PBE run on HoMn₆Al₆ [Immm] finished: V/N = 14.5 Å³/atom
PBEsol run on NaAsS₂ [R3̄m], at 4.5 GPa finished: computed minimum direct energy gap = 1.651 eV [experimental value: NaAsS2 (P21/c) at ambient pressure: band gap = 2.23 eV]
MACE-MPA-0 (machine-learned potential) run on MgZn5O6 [R3] finished: V/N = 12.4 Å³/atom
CHGNet 0.3.0 (machine-learned potential) run on HfTaSi [Amm2], +3% [010] uniaxial strain finished: strain-induced change in total energy = 3.729 meV atom⁻¹, uniaxial stress σ (positive in tension) = 2.284 GPa
PBE+D4 run on Al₅As₃Sb₂ [Imm2] finished: electron effective mass m* = 0.35 m0
PBEsol run on Zn₂SSe [Cm] finished: V/N = 20.8 Å³/atom
LDA run on smithsonite (ZnCO₃) [R3̄c] finished: computed band gap = 3.67 eV
PBE run on Heusler TmAu₂In finished: density of electronic states g(E) within roughly 0.2 eV on either side of the Fermi level = 3.259 states/eV per atom, mean carrier speed at the Fermi energy = 1.231 10⁵ m/s, spin polarization near the Fermi level = -86.46 %, max. atomic spin moment m_s = 1.351 Bohr magnetons